Calculated properties

Q: What does DFT-PBE give for SnS2 (stannic sulfide) in Fd-3m (+0.5% equibiaxial strain in (001))?
A: The density is 4.113 g/cm³, the mean distance to the nearest neighbour is 2.599 Å, the shortest distance from S to its first shell of neighbours is 2.599 Å, the longest distance from S to its first shell of neighbours is 2.608 Å and the strain normal to the (001) plane is -0.446 %.
In the lab, unstrained SnS2 (berndtite, P-3m1) shows a density of 4.5 g/cm³ (synthetic).

Q: What does DFT-PBEsol give for copper zinc oxide (CuZnO2) in P3m1?
A: The density is 5.838 g/cm³, the mean distance to the nearest neighbour is 1.941 Å, the lattice constant a is 3.179 Å, the lattice constant c is 15.69 Å and the mean distance from the Cu site to its 4 nearest neighbours is 1.946 Å.

Task: estimate the DFT-PBE result for Hg2PbSSe2 in P-3m1.
Answer: density 8.829 g/cm³, mean distance to the nearest neighbour 2.893 Å, lattice constant a 4.149 Å, lattice constant c 10.07 Å and mean distance from the Hg site to its 6 nearest neighbours 2.873 Å

Q: What does PBE+D3(BJ) give for Re2W2S5Se3 in P3m1?
A: The density is 8.627 g/cm³, the mean distance to the nearest neighbour is 2.440 Å, the lattice constant a is 3.230 Å, the lattice constant c is 24.23 Å and the mean distance from the Re site to its 6 nearest neighbours is 2.392 Å.

Q: What does DFT-PBE give for Ruddlesden-Popper Sr3Mo2O7 in I4/mmm?
A: The density is 5.733 g/cm³, the mean distance to the nearest neighbour is 2.144 Å, the lattice constant a is 3.993 Å, the lattice constant c is 20.59 Å and the mean distance from the Mo site to its 6 nearest neighbours is 2.004 Å.
Measurements on Sr3Mo2O7 (I4/mmm) find a = 3.967, c = 20.588 Å (powder, X-ray diffraction).

Q: What does DFT-PBEsol give for fluorite-type In2Au (remark: doubtful)?
A: The density is 10.13 g/cm³.
Experiment gives it a density of 10.3 g/cm³.

Task: estimate the DFT-PBE result for CuZnAlSb2 in Pmmm.
Answer: density 6.095 g/cm³, mean distance to the nearest neighbour 2.693 Å, lattice constant a 3.175 Å, lattice constant b 4.021 Å, lattice constant c 8.526 Å and mean distance from the Sb site to its 6 nearest neighbours 2.899 Å

Q: What does rev-vdW-DF2 give for In2PI in P-6m2?
A: The density is 4.352 g/cm³, the mean distance to the nearest neighbour is 2.822 Å, the lattice constant a is 4.207 Å, the lattice constant c is 19.29 Å and the mean distance from the I site to its 3 nearest neighbours is 3.142 Å.

Task: estimate the DFT-PBE result for cadmium mercury beryllium selenide (CdHgBe2Se4) in P3m1.
Answer: density 5.763 g/cm³, mean distance to the nearest neighbour 2.354 Å, lattice constant a 3.994 Å, lattice constant c 13.49 Å and mean distance from the Se site to its first shell of neighbours 2.403 Å

Q: What does DFT-PBE give for iron nickel sulfide (FeNi4S8) in R-3m (remark: doubtful)?
A: The density is 4.132 g/cm³, the mean distance to the nearest neighbour is 2.288 Å, the lattice constant a is 6.768 Å, the lattice constant c is 16.63 Å and the mean distance from the Fe site to its 6 nearest neighbours is 2.423 Å.

Task: estimate the DFT-PBEsol result for LiGaSSe in I212121.
Answer: density 3.603 g/cm³, mean distance to the nearest neighbour 2.367 Å, lattice constant a 5.655 Å, lattice constant b 5.808 Å, lattice constant c 10.54 Å and mean distance from the Li site to its 4 nearest neighbours 2.482 Å

Task: estimate the DFT-PBE result for LiNbO3-type lithium metatantalate (initial structure: R3c).
Answer: density 7.225 g/cm³, mean distance to the nearest neighbour 1.956 Å, lattice constant a 5.193 Å, lattice constant c 13.93 Å and shortest distance from Ta to another atom 1.929 Å
In the lab, LiTaO3 (R3c) shows a density of 7.45 g/cm³ (3m, single crystal) and a = 5.151, c = 13.775 Å (synchrotron powder X-ray diffraction).

Task: estimate the DFT-PBEsol result for the Y-Sc-Au-Ga compound YScAuGa in P-43m (+0.8% equibiaxial strain in (001)).
Answer: density 8.097 g/cm³, mean distance to the nearest neighbour 2.954 Å, shortest distance from Au to its first shell of neighbours 2.940 Å, longest distance from Au to its first shell of neighbours 3.031 Å and strain normal to the (001) plane -1.374 %

Q: What does DFT-PBE give for PbMgF4 in Pmn21?
A: The density is 6.204 g/cm³, the mean distance to the nearest neighbour is 2.116 Å, the lattice constant a is 3.876 Å, the lattice constant b is 6.016 Å, the lattice constant c is 7.059 Å and the mean distance from the Pb site to its 9 nearest neighbours is 2.621 Å.

Q: What does PBE+D3(BJ) give for SnTaS2Se2 in P3m1?
A: The density is 6.714 g/cm³, the mean distance to the nearest neighbour is 2.583 Å, the lattice constant a is 3.499 Å, the lattice constant c is 12.17 Å and the mean distance from the Sn site to its 6 nearest neighbours is 2.649 Å.

Task: estimate the DFT-PBE result for SrCeCuO4 in I4mm.
Answer: density 6.293 g/cm³, mean distance to the nearest neighbour 2.077 Å, lattice constant a 3.787 Å, lattice constant c 13.07 Å and mean distance from the Cu site to its 5 nearest neighbours 1.969 Å